- chalcopyrite LiInSe2: GGA-PBEsol (remark: without LO-TO splitting) top zone-centre optical mode 348 cm⁻¹
- BeAgAuGeS4 in I-4: GGA-PBEsol (remark: without LO-TO splitting) top zone-centre optical mode 554 cm⁻¹
- hexagonal WSi2 in P6_222, uniaxial [1-100] strain of +1%, laterally clamped: MACE-MPA-0 (machine-learned potential) (remark: without LO-TO splitting) top zone-centre optical mode 424 cm⁻¹ [lab value: WSi2 (I4/mmm): highest zone-centre phonon = 450 cm⁻¹ (film, Raman scattering)]
- AsNO in Cc, with the lattice vectors of PNO: PET-MAD-S 1.6 (machine-learned potential) (remark: without LO-TO splitting) top zone-centre optical mode 1002 cm⁻¹
- alpha-PbO, biaxial ε_∥ = -1.5%, (110) plane: optB88-vdW (remark: without LO-TO splitting) top zone-centre optical mode 415 cm⁻¹
- CaSi2O5 in C2/c, with the lattice vectors of CaGe2O5: r2SCAN+D3(BJ)-ATM (remark: without LO-TO splitting) top zone-centre optical mode 901 cm⁻¹
- V2PtSi2 in Immm: HISS (remark: without LO-TO splitting) top zone-centre optical mode 546 cm⁻¹
- CaGa2O4 in Fd-3m: GFN1-xTB (tight binding) (remark: without LO-TO splitting) top zone-centre optical mode 566 cm⁻¹
- HfZrAu2 in P4mm: PET-OMAD-S (machine-learned potential) (remark: without LO-TO splitting) top zone-centre optical mode 189 cm⁻¹
- TiRuCu2 in P4/mmm: MACE-MPA-0 (machine-learned potential) (remark: without LO-TO splitting) top zone-centre optical mode 259 cm⁻¹
- ZrTi2Se6 in R-3: r2SCAN+D3(BJ) (remark: without LO-TO splitting) top zone-centre optical mode 286 cm⁻¹
- Ta2CrRu in P4/mmm: BEEF-vdW (remark: without LO-TO splitting) top zone-centre optical mode 291 cm⁻¹
- β-Sn, [001] axis strained uniaxially by -0.5%: PET-MAD-S 1.6 (machine-learned potential) (remark: without LO-TO splitting) top zone-centre optical mode 116 cm⁻¹ [lab value: unstrained Sn (β-Sn, I41/amd): highest zone-centre phonon = 132.5 cm⁻¹ (Γ5 mode, neutron scattering)]
- 3R-MoSe2 in R3m, [11-20] axis strained uniaxially by -0.75%: r2SCAN+D3(BJ) (remark: without LO-TO splitting) top zone-centre optical mode 355 cm⁻¹ [lab value: MoSe2 (monolayer, P63/mmc): highest zone-centre phonon = 355.1 cm⁻¹ (monolayer, 4 K, near-resonant Raman)]
- MgZn4Te5 in I-4: GGA-PBEsol (remark: without LO-TO splitting) top zone-centre optical mode 252 cm⁻¹
- FeP in Cmcm: PET-MAD-S 1.6 (machine-learned potential) (remark: without LO-TO splitting) top zone-centre optical mode 362 cm⁻¹
- ZnPd2Cu in Fm-3m, with the lattice vectors of MgPd2Cu: r²SCAN (remark: without LO-TO splitting) top zone-centre optical mode 186 cm⁻¹
- Pb4SiGe3 in P3m1, with the lattice vectors of Sn4SiGe3: PET-OMAD-S (machine-learned potential) (remark: without LO-TO splitting) top zone-centre optical mode 365 cm⁻¹
- HfRhSi2 in Pmn21: HSE (remark: without LO-TO splitting) top zone-centre optical mode 414 cm⁻¹
- Zr4B2SnGe in P-6m2: PET-MAD-S 1.6 (machine-learned potential) (remark: without LO-TO splitting) top zone-centre optical mode 521 cm⁻¹
- C54 TiGe2 in Fddd, biaxial ε_∥ = +0.5%, (001) plane: LDA (remark: without LO-TO splitting) top zone-centre optical mode 322 cm⁻¹
- Li2CaI4 in C2/m: r²SCAN (remark: without LO-TO splitting) top zone-centre optical mode 311 cm⁻¹
- TaW4 in R-3m, (11-20) biaxial strain, ε_∥ = +2%, ε_⊥ = 0: r²SCAN (remark: without LO-TO splitting) top zone-centre optical mode 192 cm⁻¹
- BaVO2 in R-3m: CHGNet 0.3.0 (machine-learned potential) (remark: not the ground state; without LO-TO splitting) top zone-centre optical mode 425 cm⁻¹
- Lu2N in I41/amd: GGA-PBEsol (remark: without LO-TO splitting) top zone-centre optical mode 424 cm⁻¹
- Ti2TaZn in P4/mmm: r²SCAN (remark: without LO-TO splitting) top zone-centre optical mode 249 cm⁻¹
- Ta2NbRu in P4/mmm, biaxial ε_∥ = -0.75%, (100) plane: HSE (remark: without LO-TO splitting) top zone-centre optical mode 263 cm⁻¹
- In2GaAlP4 in P3m1, under 6 GPa: r²SCAN (remark: without LO-TO splitting) top zone-centre optical mode 475 cm⁻¹
- ZrTaSnSe6 in P3m1: r2SCAN+rVV10 (remark: without LO-TO splitting) top zone-centre optical mode 275 cm⁻¹
- Sc2Pd2LiAu in Amm2: r²SCAN (remark: without LO-TO splitting) top zone-centre optical mode 414 cm⁻¹
- beta-BeO, [110] axis strained uniaxially by -2%: GGA-PBEsol (remark: without LO-TO splitting) top zone-centre optical mode 972 cm⁻¹ [lab value: unstrained BeO (bromellite, P63mc): highest zone-centre phonon = 1097 cm⁻¹ (Raman)]
- Zn3CoN in P4/mmm, [001] axis strained uniaxially by +1%: SevenNet-0 (machine-learned potential) (remark: without LO-TO splitting) top zone-centre optical mode 625 cm⁻¹